First-principles data

With evGW0 from PBE, we obtain for Na2MgC4 in P-4m2 a least direct gap by evGW0 of 7.25 eV.

With DFT-PBE, we obtain for iron monoboride in No. 221 a volume of 7.7 Å³ per atom. In the lab, FeB (Pnma) shows a volume of 8.23 Å³/atom (300 K, diffraction).